Calculated properties

β-TeO2 (Pbca) (+1.6% uniaxial strain along [001]) was studied in HSE06+D3, where its unit-cell parameter a equals 5.430 Å, its b-axis length equals 5.589 Å, its c equals 12.55 Å, its mass density equals 5.569 g/cm³, its avg. NN distance rNN equals 1.892 Å and its shortest O nearest-neighbour distance equals 1.889 Å. Experimentally, TeO2 (Pbca) has a = 5.464, b = 5.607, c = 12.035 Å (diffraction, on the paper's own axes). Experimentally, unstrained TeO2 (orthorhombic, Pbca) has a density of 5.9 g/cm³ (298 K).

YLuH2O2S2 (Pm) (+2.4% biaxial strain parallel to (001)) was studied in DFT-r2SCAN, where its unit-cell parameter a equals 5.536 Å, its b-axis length equals 3.971 Å, its c equals 6.212 Å, its mass density equals 4.850 g/cm³, its avg. NN distance rNN equals 1.747 Å and its shortest O nearest-neighbour distance equals 0.973 Å.

NiRh7Pd2 (C2) (+0.8% biaxial strain in the (001) plane) was studied in DFT-PBEsol, where its unit-cell parameter a equals 4.653 Å, its b-axis length equals 13.47 Å, its c equals 4.601 Å, its mass density equals 12.12 g/cm³, its avg. NN distance rNN equals 2.630 Å and its shortest Ni nearest-neighbour distance equals 2.621 Å.

PdSiSe3 (C2/m) (uniaxially strained by +2% along [100]) was studied in r²SCAN+rVV10, where its unit-cell parameter a equals 14.91 Å, its b-axis length equals 3.580 Å, its c equals 9.421 Å, its mass density equals 5.101 g/cm³, its avg. NN distance rNN equals 2.323 Å and its shortest Si nearest-neighbour distance equals 2.286 Å.

BaIr2Tl5 (Immm) was studied in DFT-r2SCAN, where its unit-cell parameter a equals 4.518 Å, its b-axis length equals 7.925 Å, its c equals 11.73 Å, its mass density equals 12.21 g/cm³, its avg. NN distance rNN equals 2.808 Å and its shortest Ir nearest-neighbour distance equals 2.613 Å.

Within DFT-r2SCAN, MgCd3Se2Te2 (P3m1) is found to have a unit-cell parameter a of 4.473 Å, a c of 14.60 Å, a mass density of 5.085 g/cm³ and an avg. NN distance rNN of 2.708 Å.

SrCaAu2Ga2 (P-3m1) (uniaxially strained by -1% along [0001]) was studied in DFT-r2SCAN, where its unit-cell parameter a equals 4.573 Å, its c equals 7.654 Å, its mass density equals 7.919 g/cm³, its avg. NN distance rNN equals 2.849 Å, its shortest Ca nearest-neighbour distance equals 3.126 Å and its maximum first-shell Ca–neighbour separation r_max equals 3.128 Å.

La3LuBiSb3 (Amm2) (-0.75% biaxial strain parallel to (001)) was studied in DFT-r2SCAN, where its unit-cell parameter a equals 4.545 Å, its b-axis length equals 12.85 Å, its c equals 9.195 Å, its mass density equals 7.211 g/cm³, its avg. NN distance rNN equals 3.174 Å and its shortest Bi nearest-neighbour distance equals 3.176 Å.

Within DFT-PBEsol, Ga2Al4N3As3 (P3m1) (-1.6% uniaxial strain along [1-100]) is found to have a unit-cell parameter a of 3.507 Å, a c of 17.91 Å, a mass density of 4.427 g/cm³, an avg. NN distance rNN of 2.076 Å, a shortest As nearest-neighbour distance of 2.323 Å and a maximum first-shell As–neighbour separation r_max of 2.466 Å.

Ca2MnN3 (P-1) was studied in DFT-PBEsol, where its unit-cell parameter a equals 5.320 Å, its b-axis length equals 5.651 Å, its c equals 6.239 Å, its mass density equals 3.763 g/cm³ and its avg. NN distance rNN equals 1.949 Å.

MoP2 (molybdenum diphosphide) (C2/m) (uniaxially strained by +1.2% along [001]) was studied in DFT-r2SCAN, where its unit-cell parameter a equals 8.477 Å, its b-axis length equals 3.161 Å, its c equals 7.581 Å, its mass density equals 5.936 g/cm³, its avg. NN distance rNN equals 2.392 Å and its shortest Mo nearest-neighbour distance equals 2.478 Å. As measured, MoP2 (C2/m) has c = 7.472 Å (X-ray diffraction, on the paper's own axes).

Within DFT-r2SCAN, BaBiO3 (barium bismuthate) (Pm-3m) (P = 2 GPa) is found to have a unit-cell parameter a of 4.351 Å, a mass density of 7.947 g/cm³ and an avg. NN distance rNN of 2.356 Å. Measurements on BaBiO3 (orthorhombic) at ambient pressure find a density of 7.88 g/cm³.

Within DFT-PBEsol, BaMn2Ge2 (I4/mmm) (antiferromagnetic order between adjacent (001) planes) is found to have a unit-cell parameter a of 4.043 Å, a c of 12.40 Å, a mass density of 6.431 g/cm³ and an avg. NN distance rNN of 2.594 Å. In the lab, BaMn2Ge2 (I4/mmm) shows a = 4.47, c = 10.99 Å.

Within DFT-r2SCAN, Nb2B3 (Cmcm) is found to have a unit-cell parameter a of 3.307 Å, a b-axis length of 19.50 Å, a c of 3.126 Å, a mass density of 7.192 g/cm³ and an avg. NN distance rNN of 2.049 Å.

Within DFT-HSE06, LaTaN2O (Fmmm) (+1% biaxial strain in the (100) plane) is found to have a unit-cell parameter a of 7.842 Å, a b-axis length of 8.082 Å, a c of 8.325 Å, a mass density of 9.161 g/cm³, an avg. NN distance rNN of 2.147 Å and a shortest O nearest-neighbour distance of 2.022 Å.

Within DFT-PBEsol, LaCr2Si2 (I4/mmm) is found to have a unit-cell parameter a of 4.015 Å, a c of 10.68 Å, a mass density of 5.767 g/cm³, an avg. NN distance rNN of 2.576 Å, a shortest La nearest-neighbour distance of 3.115 Å and a maximum first-shell La–neighbour separation r_max of 3.341 Å.

α-molybdenum(VI) oxide (+1.6% biaxial strain parallel to (100)) was studied in r²SCAN+rVV10, where its unit-cell parameter a equals 13.40 Å, its b-axis length equals 3.746 Å, its c equals 3.965 Å, its mass density equals 4.805 g/cm³, its avg. NN distance rNN equals 1.764 Å and its shortest O nearest-neighbour distance equals 1.675 Å. Measurements on MoO3 (Pnma) find a = 13.853, b = 3.696, c = 3.961 Å (293 K, diffraction, on the paper's own axes). Measurements on unstrained MoO3 (molybdite, Pnma) find a density of 4.72 g/cm³.

Within DFT-HSE06, wurtzite-stannite copper cadmium germanium sulfide is found to have a unit-cell parameter a of 7.735 Å, a b-axis length of 6.578 Å, a c of 6.316 Å, a mass density of 4.551 g/cm³, an avg. NN distance rNN of 2.290 Å and a shortest S nearest-neighbour distance of 2.228 Å. In experiments on it, a = 7.702, b = 6.549, c = 6.293 Å (orthorhombic wurtzite-like, diffraction, on the paper's own axes) and the density is 4.6067 g/cm³ (orthorhombic, X-ray density).

Within DFT-r2SCAN, Fe2Au5Si (Pbam) (remark: not the ground state) is found to have a unit-cell parameter a of 5.699 Å, a b-axis length of 10.76 Å, a c of 4.203 Å, a mass density of 14.49 g/cm³ and an avg. NN distance rNN of 2.617 Å.

Cr8InGa (P4/m) was studied in DFT-PBEsol, where its unit-cell parameter a equals 6.530 Å, its c equals 2.931 Å, its mass density equals 7.981 g/cm³, its avg. NN distance rNN equals 2.446 Å, its shortest In nearest-neighbour distance equals 2.677 Å and its maximum first-shell In–neighbour separation r_max equals 2.931 Å.

Within DFT-r2SCAN, cubic BaVO3 is found to have a unit-cell parameter a of 3.938 Å, a mass density of 6.422 g/cm³ and an avg. NN distance rNN of 2.132 Å. In the lab, it shows a = 3.943 Å (295 K, Rietveld analysis of diffraction data).

Within DFT-r2SCAN, CrFeCo4Al2 (R-3m) is found to have a unit-cell parameter a of 4.005 Å, a c of 19.60 Å, a mass density of 7.272 g/cm³ and an avg. NN distance rNN of 2.441 Å.

CuAl2S3I (Cm) (uniaxially strained by +4.5% along [100]) was studied in DFT-HSE06, where its unit-cell parameter a equals 13.31 Å, its b-axis length equals 3.731 Å, its c equals 6.691 Å, its mass density equals 3.469 g/cm³, its avg. NN distance rNN equals 2.316 Å and its shortest I nearest-neighbour distance equals 2.520 Å.

MgZnSe2 (P-6m2) (+3% uniaxial strain along [0001]) was studied in DFT-PBEsol, where its unit-cell parameter a equals 4.326 Å, its c equals 5.817 Å, its mass density equals 4.362 g/cm³, its avg. NN distance rNN equals 2.498 Å, its shortest Mg nearest-neighbour distance equals 2.498 Å and its maximum first-shell Mg–neighbour separation r_max equals 2.908 Å.

Pb2SSe (P4/mmm) was studied in DFT-r2SCAN, where its unit-cell parameter a equals 4.299 Å, its c equals 6.081 Å, its mass density equals 7.762 g/cm³ and its avg. NN distance rNN equals 3.040 Å.

Within DFT-r2SCAN, Ta3Pb (I-42m) (-1.5% biaxial strain parallel to (110)) is found to have a unit-cell parameter a of 10.58 Å, a c of 5.615 Å, a mass density of 15.85 g/cm³, an avg. NN distance rNN of 2.764 Å, a shortest Ta nearest-neighbour distance of 2.655 Å and a maximum first-shell Ta–neighbour separation r_max of 3.074 Å.

Na2PtC6N6 (P-31m) (+1% biaxial strain parallel to (0001)) was studied in DFT-HSE06, where its unit-cell parameter a equals 6.758 Å, its c equals 6.663 Å, its mass density equals 2.503 g/cm³, its avg. NN distance rNN equals 1.400 Å, its shortest C nearest-neighbour distance equals 1.156 Å and its maximum first-shell C–neighbour separation r_max equals 1.156 Å.

ScBiSe3 (P21/m) was studied in DFT-PBEsol, where its unit-cell parameter a equals 6.642 Å, its b-axis length equals 3.951 Å, its c equals 10.53 Å, its mass density equals 6.015 g/cm³, its avg. NN distance rNN equals 2.715 Å and its cell angle beta (conventional cell) equals 101.2 °.

Within DFT-r2SCAN, Ti4SnSiC2 (P-6m2) (uniaxially strained by +1% along [11-20]) is found to have a unit-cell parameter a of 3.114 Å, a c of 13.21 Å, a mass density of 5.392 g/cm³, an avg. NN distance rNN of 2.294 Å, a shortest Sn nearest-neighbour distance of 2.948 Å and a maximum first-shell Sn–neighbour separation r_max of 3.142 Å.

CrTi2NbN4 (C2/m) was studied in DFT-PBEsol, where its unit-cell parameter a equals 9.894 Å, its b-axis length equals 2.998 Å, its c equals 5.133 Å, its mass density equals 6.568 g/cm³, its avg. NN distance rNN equals 2.046 Å and its cell angle beta (conventional cell) equals 99.84 °.

Within DFT-PBEsol, Ni2Cu3 (Immm) is found to have a unit-cell parameter a of 2.478 Å, a b-axis length of 3.529 Å, a c of 12.43 Å, a mass density of 9.411 g/cm³, an avg. NN distance rNN of 2.448 Å and a shortest Ni nearest-neighbour distance of 2.441 Å.

SrAgSn (P-6m2) was studied in DFT-r2SCAN, where its unit-cell parameter a equals 4.907 Å, its c equals 4.000 Å, its mass density equals 6.256 g/cm³ and its avg. NN distance rNN equals 3.044 Å.